{"formula": "trigonal Ni2OS", "sg": "P3m1", "xc": "PBEsol", "calculated band gap [eV]": 0.0}
{"formula": "β-indium monoselenide", "xc": "SevenNet-l3i5 (machine-learned potential)", "remark": "doubtful: it includes the strain energy of another functional's geometry", "formation energy [eV/atom]": -0.5, "measured": "InSe (phase not stated): formation enthalpy -0.6115 eV/atom (298.15 K)"}
{"formula": "PbSnO2", "sg": "P4mm", "case": "+1.2% biaxial strain in the (001) plane", "xc": "rev-vdW-DF2", "volume [Å³/atom]": 19}
{"formula": "tetragonal VSrBa2O5", "sg": "I4/mcm", "xc": "r2SCAN", "largest spin moment on one atom [μB]": 0.900}
{"formula": "orthorhombic ScIn5N6", "sg": "Pmm2", "case": "cell parameters taken from In5AlN6", "xc": "PBE", "lowest optical phonon at the zone centre (negative if imaginary) [cm⁻¹]": 56.08}
{"formula": "trigonal Al3Pt2", "sg": "P-3m1", "xc": "r2SCAN", "formation energy [eV/atom]": -1.1, "measured": "formation enthalpy -475 kJ/mol, or -0.9846 eV/atom (quoted from the de Boer and Pretorius compilations)"}
{"formula": "Au3NiSn4", "sg": "Pmma", "xc": "LDA (VWN)", "density of states within about 0.4 eV of the Fermi level [states/eV per atom]": 0.384}
{"formula": "NbSiC2", "sg": "P3m1", "xc": "r2SCAN", "remark": "doubtful: it includes the strain energy of another functional's geometry", "formation energy [eV/atom]": -0.1}